Computed values

[DFT-r2SCAN] strontium palladium hydride (Sr2Pd10H) [No. 35]: bulk modulus B = 117 GPa
[DFT-r2SCAN] Ti4CuGa5 intermetallic [No. 83]: calculated E_gap = 0.00 eV
[DFT-r2SCAN] orthorhombic Y2TiO5 [Pnma], (210) surface: surface energy γ = 0.91 J m-2
[a hydrogen-like model (on r²SCAN+rVV10's band mass)] strontium palladium arsenide (Sr3PdAs2) [No. 62], H interstitial (H(i)) (remark: a hydrogen-like estimate): min(ET − EV, EC − ET) for the deepest defect level = 0.02 eV, acceptor ionization energy = 0.02 eV
[DFT-r2SCAN] Li2Ag6Al [P42/mnm], (001) surface: surface energy γ = 0.97 J m-2
[r²SCAN+rVV10] lead tin telluride (Pb3SnTe4) [No. 166], neutral Te monovacancy (VTe): change in total cell magnetization due to one vacancy = 0.00 μB
[r²SCAN+rVV10] Sr2AgHg intermetallic [No. 38]: calculated E_gap = 0.00 eV
[DFT-r2SCAN] tantalum rhenium boride (Ta2ReB2) [No. 127]: net spin moment = 0.00 μB per atom
[DFT-r2SCAN] strontium samarium molybdenum oxide (SrSm2Mo4O16) [No. 15], (001)-oriented surface (remark: 4f levels left out): semi-local DFT electron affinity (EA) = 3.01 eV, ionization potential (semilocal DFT) = 6.85 eV
[DFT-r2SCAN] CsTmSiS4 [P212121], (010) surface: surface energy γ = 0.26 J m-2
[RPBE] D024 ZrPd3, (0001)-oriented surface: H adsorption energy (RPBE) = -0.41 eV
[DFT-r2SCAN] calcium niobium oxide (CaNb2O4) [No. 51]: mean atomic volume = 12.5 Å³/atom [observed: CaNb2O4 (Pbcm): volume 12.55 Å³/atom (diffraction)]
[DFT-HSE06] strontium copper tellurate [No. 87]: mean atomic volume = 12.5 Å³/atom [observed: volume 12.49 Å³/atom (diffraction)]
[r²SCAN+rVV10] CsBiMgSe3 [Cmcm]: mean atomic volume = 32.0 Å³/atom
[DFT-HSE06] lanthanum platinum selenide (La4PtSe3) [No. 65]: calculated E_gap = 0.00 eV
[DFT-HSE06] Lu2MgS4 [Fd-3m]: calculated E_gap = 2.86 eV
[BEEF-vdW, on RPBE's structures] TiPt8 [I4/mmm], (301) surface: BEEF-vdW hydrogen adsorption energy E_ads = -0.32 eV, BEEF-vdW sulfur adsorption energy E_ads = -1.69 eV, E_ads(H) − E_ads(S) (BEEF-vdW) = 1.38 eV
[DFT-r2SCAN] sodium lanthanum osmium hydride (NaLaOsH6) [No. 216], neutral La monovacancy (VLa): change in total cell magnetization due to one vacancy = 3 μB
[DFT-r2SCAN] Dion–Jacobson rubidium calcium tantalate: enthalpy of formation = -3.14 eV per atom
[RPBE] Pd4GeSb [No. 62], (001)-oriented surface: surface energy γ = 0.69 J m-2
[DFT-r2SCAN] chalcopyrite silver indium selenide: mean atomic volume = 28.1 Å³/atom [observed: volume 27.27 Å³/atom (diffraction)]
[r²SCAN+rVV10] manganese molybdenum telluride (MnMo2Te4) [No. 12]: mean atomic volume = 24.2 Å³/atom
[RPBE] iron indium germanide (Fe3InGe2) [No. 191], (0001)-oriented surface: H adsorption energy (RPBE) = -0.71 eV, OH adsorption energy (RPBE) = -0.23 eV, RPBE adsorption energy of H relative to that of OH = -0.48 eV
[r²SCAN, with faces that a learned potential relaxed and DFT didn't] In2HfF6 [P-3m1]: 5 nm particle formation energy from slabs optimized with a machine learning potential rather than DFT = -3.050 eV per atom
[r²SCAN+rVV10] Mg5O4(OH)2 [No. 164]: enthalpy of formation = -2.58 eV per atom
[DFT-r2SCAN] beta-sodium metavanadate: enthalpy of formation = -2.49 eV per atom [observed: NaVO3 (C2/c): formation enthalpy -1145.8 kJ/mol (298 K)]
[HSE06+D3] indium gallium arsenide (In7GaAs8) [No. 216]: calculated Eg^SOC = 0.46 eV, mass density = 5.74 g/cc, decomposition energy ΔEd (compound minus competing phases) = 12 meV/atom
[DFT-r2SCAN] Mn2Al5 [P63/mmc]: mean atomic volume = 14.6 Å³/atom
[DFT-r2SCAN] terbium tantalate [No. 15]: clamped-ion permittivity ε∞ computed with the r2SCAN functional = 4.31
[r²SCAN+rVV10] La4CoIn intermetallic [No. 12]: enthalpy of formation = -0.26 eV per atom
[r²SCAN+rVV10] ScHf2Sn intermetallic [No. 63]: weighted surface energy of the Wulff shape = 1.71 J m-2, ECS flatness = 1.13, elongation of the equilibrium crystal shape = 1.04, sphericity of the Wulff shape = 0.94, E_form (5 nm NP) = -0.036 eV per atom
[DFT-r2SCAN] orthorhombic perovskite PbRuO3 [No. 62]: enthalpy of formation = -1.13 eV per atom